Simulation summary

| Crystal | Symmetry | System | observed | Functional | Result |
|---|---|---|---|---|---|
| ScPt | - | thin (110)-oriented layer, approx. thickness 14 Å, Ni instead of the outermost Pt | - | GAM | mean density of states in a window of roughly ±0.2 eV centred on EF 0.723 states/eV per atom |
| tetragonal Ca2YAg | P4mm | neutral V_Y, 32-atom supercell, referenced to the pure elements | - | PBEsol | E_form 1.22 eV |
| SrSnO3 | C2221 | - | SrSnO3 (Pnma): optical gap 4.1 eV (roughly, an indirect gap, at an unstated temperature) | TASK | calculated largest energy gap near the Fermi level 3.727 eV; calculated occupied-unoccupied gap 3.727 eV |
| trigonal Y2Pt4InGa (10-10) | P-3m1 | 3.8 Å thick film | - | r2SCAN+D3(BJ) | specific surface energy 2.07 J/m2 |
| trigonal InGa7Te3Se5 | P3m1 | - | - | LDA | calculated occupied-unoccupied gap 0.178 eV |
| orthorhombic Sc3Si (1 1 0) | Pnma | 8.2 Å thick film | - | r²SCAN | calculated VBM–CBM gap 0.00 eV |
| Mo5Ir4Ni | P4/mmm | (110) surface, 7.7 Å film | - | PBEsol | mean density of states in a window of roughly ±0.2 eV centred on EF 0.936 states/eV per atom |
| monoclinic Ag2In2STeSe2 | C2 | - | - | PET-OMat-S (machine-learned potential) | Voigt–Reuss–Hill shear modulus 14.41 GPa; Young's modulus E in the Hill approximation 38.82 GPa; maximum zone-centre phonon frequency ω_max of the modelled cell 272.4 cm-1; ΔH_mix relative to Ag2In2STe3 (C2) and Ag2In2SSe3 (C2) 3.375 meV atom⁻¹; ν_VRH 0.347; longitudinal wave speed cL in a polycrystal 3.377 km s⁻¹ |